1. Fe6PtNi intermetallic in P4/mmm, tetragonal: PBEsol net spin moment 2.12 Bohr magnetons per atom
2. LiNbSe3 in P4mm: MACE-MPA-0 (machine-learned potential) ΔH_f -0.68 eV/atom
3. RuPt intermetallic in P-6m2, hexagonal: r2SCAN length of lattice vector a 2.754 Å, cell length c 4.406 Å, density 16.99 g/cm^3, avg. NN distance r_NN 2.717 Å, shortest Pt–X distance (X in the first shell) 2.717 Å, maximum first-shell bond length around platinum 2.754 Å
4. cadmium mercury telluride (CdHgTe2) in Cm, monoclinic: Stillinger-Weber (force field) atomic volume 33.8 Å^3/atom
5. Sn2SSe in Amm2, orthorhombic, (001) biaxial strain, ε = -1%: PBE0@PBE (remark: doubtful) calculated lowest direct bandgap 1.809 eV
6. TiVCN in P3m1, trigonal, cell parameters taken from TiNbCN: PBEsol avg. NN distance r_NN 2.171 Å, mean distance d_avg of the 6 nearest atoms from the V site 2.160 Å
7. GeBi2Te4, freestanding sheet, under an in-plane biaxial strain of -0.8%: revPBE calculated lowest direct bandgap 0.750 eV
8. magnesium zinc oxide (MgZnO2) in P3m1, trigonal: PBE m_h* (harmonic average over directions) 0.841 m₀
9. lutetium scandium nitride (LuSc4N5) in I4/m, tetragonal: HSE03 calculated lowest direct bandgap 1.483 eV
10. Hf2TiVN4 in P2/m: PBE length of lattice vector a 5.319 Å, unit-cell parameter b 3.131 Å, cell length c 5.418 Å, density 10.01 g/cm^3, avg. NN distance r_NN 2.183 Å, conventional-cell β 109.8 °
11. SnSi3O8 in C2/m, monoclinic, under 9 GPa pressure: PET-OMAD-S (machine-learned potential) atomic volume 8.6 Å^3/atom
12. Eu3Pd4In4 intermetallic in I-43m, cubic: MACE-MPA-0 (machine-learned potential) frequency of the lowest Γ-point optical mode (negative values denote imaginary frequencies) 32.12 cm⁻¹
13. HfZrO4 (HZO) in I41/a, tetragonal, [001] axis strained uniaxially by +1.5%: optB88-vdW electron effective mass 0.88 m₀
14. Mo2Ru2CAs3 in P3m1: PBE ΔH_f 0.13 eV/atom
15. zirconium aluminum carbide (Zr4Al3C6) in P63/mmc, hexagonal, under 5 GPa pressure: vdW-DF-C09 DOS within ~0.4 eV of E_F 0.096 states/eV per atom
16. SnSi5C6 in P3m1, +2% uniaxial strain along [0001]: PBE length of lattice vector a 3.171 Å, cell length c 15.99 Å, density 3.950 g/cm^3, avg. NN distance r_NN 1.931 Å, shortest Sn–X distance (X in the first shell) 2.071 Å, maximum first-shell bond length around tin 2.258 Å
17. MoSeS (molybdenum sulfide selenide) in P-3m1, trigonal, (0001) plane strained biaxially by +1.6%, remaining dimensions unchanged: rev-vdW-DF2 electron effective mass 0.60 m₀
18. barium zirconium lead oxide (Ba2ZrPbO6) in P4/mmm, tetragonal: SevenNet-l3i5 (machine-learned potential) C44 65.53 GPa
19. In4As3Sb in Pmm2, orthorhombic: PBEsol Θ_D (elastic) 222.0 K
20. gallium indium aluminum nitride (GaInAl2N4) in P4/mmm, tetragonal, under 4 GPa pressure: AM05 (remark: doubtful) m_h* (harmonic average over directions) 0.432 m₀
21. MoSeTe in R3m: PBE+D3(BJ) length of lattice vector a 3.393 Å, cell length c 19.65 Å, density 7.691 g/cm^3, avg. NN distance r_NN 2.595 Å
22. gallium aluminum nitride (GaAl3N4) in P3m1, trigonal, (0001) biaxial strain, ε = +1.5%: PBE0@PBE calculated lowest direct bandgap 5.207 eV; vs lab value: GaAl3N4 (alloy, P63mc): band gap 5.2 eV (film, doped, 295 K, photoluminescence)
23. LiRhGa2 intermetallic in Fm-3m, cubic: PBEsol bulk elastic modulus 123 GPa
24. cadmium zinc tungsten oxide (CdZnW2O8) in P2, monoclinic: PET-MAD-S 1.6 (machine-learned potential) bulk elastic modulus 133 GPa
25. calcium gallium phosphide (CaGa2P2) in P63/mmc, hexagonal, (0001) biaxial strain, ε = +1.6%: PBE length of lattice vector a 3.931 Å, cell length c 16.40 Å, density 3.653 g/cm^3, avg. NN distance r_NN 2.568 Å, shortest Ca–X distance (X in the first shell) 2.945 Å, maximum first-shell bond length around calcium 2.945 Å; vs lab value: unstrained CaGa2P2 (hexagonal, P63/mmc): a = 3.824, c = 16.393 Å (single crystal, 200 K), density 3.853 g/cm³ (single crystal, 200 K, X-ray density)
26. lithium niobium silver oxide (LiNb2AgO6) in R32, rhombohedral: PBEsol length of lattice vector a 5.335 Å, cell length c 13.79 Å, density 5.815 g/cm^3, avg. NN distance r_NN 2.022 Å, shortest Nb–X distance (X in the first shell) 1.980 Å, maximum first-shell bond length around niobium 1.995 Å
27. Mn2PtPdNi4 in Pmmm: MACE-MPA-0 (machine-learned potential) modulus of rigidity (Hill average) 86.19 GPa, E_Hill 223.0 GPa, Poisson's ratio ν_H in the Hill approximation 0.294, longitudinal wave velocity of the polycrystalline aggregate 5.307 km/s, transverse acoustic velocity v_T in polycrystalline form 2.868 km/s, Θ_D (elastic) 407.4 K
28. SnGeSi2O8 in Cmmm, orthorhombic: MACE-MPA-0 (machine-learned potential) (remark: without LO-TO splitting) highest phonon wavenumber at q = 0 (without LO–TO splitting) 870 cm⁻¹
29. K2AgF4 (potassium tetrafluoroargentate(II)) in C2/m, monoclinic: r²SCAN+D3(BJ) atomic volume 16.4 Å^3/atom; vs lab value: K2AgF4 (Cmce): volume 17.95 Å³/atom (200 K, diffraction)
30. Au (gold): PBE DOS within ~0.2 eV of E_F 0.291 states/eV per atom, mean carrier speed at the Fermi energy 13.32 10⁵ m/s
31. Sn2PtS4Se2 in P3m1, trigonal, under 1 GPa pressure: GW (G0W0 from PBE) calculated lowest direct bandgap 1.700 eV
32. TaWCo6 intermetallic in P-6m2, hexagonal, (10-10) biaxial strain, ε = -1%: EAM (force field) strain energy -1.598 meV atom⁻¹, half-trace of the in-plane stress tensor (compression negative) 1.577 GPa